TlAgHgTe2 (space group No. 36) | r2SCAN+rVV10 | atomic volume: 31.4 Å3/atom
KCu2F6 (space group No. 109) | r2SCAN | atomic volume: 14.3 Å3/atom
K3I6Br (space group C2/m) | r2SCAN+rVV10 | atomic volume: 41.3 Å3/atom
RbLiZnBr4 (space group I-4) | r2SCAN | atomic volume: 36.6 Å3/atom
CrFeP2 (space group P21/m), no spin | r2SCAN | atomic volume: 11.6 Å3/atom
MgZrIr2 (space group Fm-3m) | r2SCAN | atomic volume: 16.3 Å3/atom
scheelite-type EuAsO4 | r2SCAN+rVV10 | atomic volume: 12.1 Å3/atom [experiment: EuAsO4 (I41/amd): volume 13.62 Å³/atom (295 K, diffraction)]
Ni8Sn (space group No. 139) | r2SCAN | atomic volume: 11.5 Å3/atom
Li2Ir (space group No. 194) | r2SCAN | atomic volume: 14.5 Å3/atom
SrHg(SeO3)2 (space group No. 14) | r2SCAN | atomic volume: 17.2 Å3/atom
Fe3GeN (space group I4/mcm) | r2SCAN | atomic volume: 11.2 Å3/atom
GdAu (space group No. 63) | r2SCAN | atomic volume: 24.5 Å3/atom [experiment: GdAu (Pm-3m): volume 23.19 Å³/atom (diffraction)]
Na2CoCl4 (space group Pnma) | r2SCAN+U+rVV10 | atomic volume: 24.4 Å3/atom
Sr2CoWO6 (space group No. 12) | r2SCAN+U | atomic volume: 12.5 Å3/atom [experiment: Sr2CoWO6 (P21/c): volume 12.39 Å³/atom (diffraction)]
Ti3Co7B2 (space group No. 166) | PBE | atomic volume: 11.1 Å3/atom
EuSiN2 (space group No. 14) | r2SCAN | atomic volume: 13.5 Å3/atom